Calculated properties

formula & space group & case & theory & remark & result & measured \\
\hline
orthorhombic Ti6RuCu5 & Cmm2 & (010) facet, thickness t = 6.5 Å & r2SCAN+rVV10 & - & DOS within ~0.2 eV of EF 0.726 states/eV per atom & - \\
tetragonal CrTiZrN3 & I4mm & - & PBEsol & - & polycrystalline shear wave velocity 4.874 km s⁻¹; Debye temperature (elastic) 745.8 K & - \\
orthorhombic V3W2Mo3 & Immm & (100) facet, thickness t = 7.7 Å & r2SCAN & - & DOS within ~0.2 eV of EF 0.864 states/eV per atom & - \\
cubic RaHfO3 & Pm-3m & point defect O(i)^{0}, 35 atoms per supercell & r2SCAN & - & net spin magnetisation per cell 2 Bohr magnetons; maximum local spin moment 1.094 Bohr magnetons & - \\
orthorhombic V2FePt3 & Cmmm & (010) facet, thickness t = 22.6 Å & r2SCAN & not the ground state; doubtful & DOS within ~0.2 eV of EF 0.790 states/eV per atom; spin polarization ratio near the Fermi energy 13.41 %; maximum local spin moment 3.159 Bohr magnetons & - \\
tetragonal Sc5RuAl4 & P4/mmm & (110) facet, thickness t = 9.3 Å & PBEsol & - & E_vac − EF 3.79 eV & - \\
rock-salt ZrN & Fm-3m & (001) facet, thickness t = 9.1 Å & HSE06 & - & E_vac − EF 1.88 eV & ZrN (Fm-3m): work function 3.9 eV \\
orthorhombic ZrRuAl & Cmcm & - & r2SCAN+SOC & - & DOS within ~0.2 eV of EF 0.532 states/eV per atom & - \\
trigonal K2Pb2AsSb & P3m1 & - & DD-RSH-CAM & doubtful: the k-mesh, or the interpolation on it, may be too coarse & theoretical max. energy gap near EF 0.577 eV; theoretical ε(lowest unoccupied) − ε(highest occupied) 0.577 eV & - \\
Nb5Ir7 & Pmm2 & neutral Nb vacancy (site 1 of 3), 24-atom cell & r2SCAN & - & avg. 1NN radial relaxation around the defect (+ outward, − inward) -0.050 Å; maximum atomic displacement in the host lattice 0.332 Å & - \\
trigonal Si3CGe2 & P3m1 & point defect Sb(Ge) (site 1 of 2), 1 of 8 replaced & PBEsol & - & substitution energy 1.05 eV & - \\
orthorhombic NbW6Mo5 & Immm & (001) facet, thickness t = 6.7 Å & r2SCAN & - & E_vac − EF 4.78 eV & - \\
rhombohedral SrMg2YAu4 & R-3m & point defect Au(Mg)^{0}, 32-atom host supercell, chemical potentials taken from the elemental phases & r2SCAN & - & formation enthalpy 0.18 eV & - \\
monoclinic V2Mo5 & C2/m & (001) facet, thickness t = 6.8 Å & PBEsol & - & DOS within ~0.2 eV of EF 1.034 states/eV per atom & - \\
LaPt4Ni & P6/mmm & - & LAK & doubtful: it includes the strain energy of another functional's geometry & E_f -0.78 eV atom⁻¹ & - \\
tetragonal Rh2WO6 & P42/mnm & (001) facet, thickness t = 18.0 Å & rMS-RPBEl & - & E_vac − E_VBM 3.93 eV & - \\
rhombohedral Pd3SbO8 & R-3m & point defect He(i)^{0}, 24 atoms per supercell & r2SCAN & - & maximum atomic displacement in the host lattice 0.040 Å & - \\
orthorhombic U2TlSe6 & Immm & - & SevenNet-0 (machine-learned potential) & - & atomic volume 27.9 A^3/atom & volume 26.97 Å³/atom (100 K, diffraction) \\
monoclinic CrRu5 & Cm & (010) facet, thickness t = 5.3 Å & PBEsol & - & theoretical bandgap energy 0.00 eV & - \\
Sc2MnNiO6 & P21/c & neutral O vacancy (site 2 of 3), 40-atom cell & PBEsol & not the ground state; doubtful: the moment doesn't fit the electron count, so bands are partly filled on this k-mesh & net spin magnetisation per cell 19.45 Bohr magnetons; maximum local spin moment 2.888 Bohr magnetons & - \\
tetragonal Hf4Ru3Ir & I4/mmm & (100) facet, thickness t = 4.6 Å & HSE06 & - & DOS within ~0.2 eV of EF 0.457 states/eV per atom & - \\
tetragonal Hf2AlGe4 & P-4m2 & point defect Zr(Hf), 1 of 8 replaced & HISS & - & DOS within ~0.4 eV of EF 0.222 states/eV per atom & - \\
NbVCo2Ge2 & Pm & - & r2SCAN+rVV10 & - & theoretical max. energy gap near EF 0.940 eV; theoretical ε(lowest unoccupied) − ε(highest occupied) 0.940 eV & - \\
trigonal GaAlBP3 & P3m1 & - & HSE06 & - & theoretical max. energy gap near EF 1.310 eV; theoretical ε(lowest unoccupied) − ε(highest occupied) 1.310 eV & - \\
orthorhombic In5GaP2Sb4 & Pmm2 & point defect Ga(i)^{0}, 24-atom host supercell, chemical potentials taken from the elemental phases & LDA & doubtful: it includes the strain energy of another functional's geometry & formation enthalpy 0.90 eV & - \\
Ni5Cu7 & P3m1 & - & SevenNet-0 (machine-learned potential) & - & E_f 0.03 eV atom⁻¹ & - \\
Pt3Si & C2/m & (010) surface, 3.9 Å film & PET-OMat-S (machine-learned potential) & - & surface energy γ 1.56 J/m2 & - \\
FrGaSSe & P-1 & - & r2SCAN & - & E_f -1.18 eV atom⁻¹ & - \\
hexagonal Zr6RuSe2 & P-62m & - & PBEsol & - & atomic volume 19.3 A^3/atom & - \\
tetragonal Mg4Zr5 & I4/mmm & - & LDA & - & theoretical bandgap energy 0.00 eV & - \\
hexagonal Au5Ag & P-6m2 & point defect Ga(Au) (site 3 of 3), with 5% gallium & r2SCAN+D4 & doubtful: the k-mesh, or the interpolation on it, may be too coarse & DOS within ~0.4 eV of EF 0.315 states/eV per atom & - \\
monoclinic Sc3SiTe2 & C2/m & - & r2SCAN & - & lattice parameter a 7.025 Å; unit cell dimension b 12.16 Å; c-axis length 7.121 Å & - \\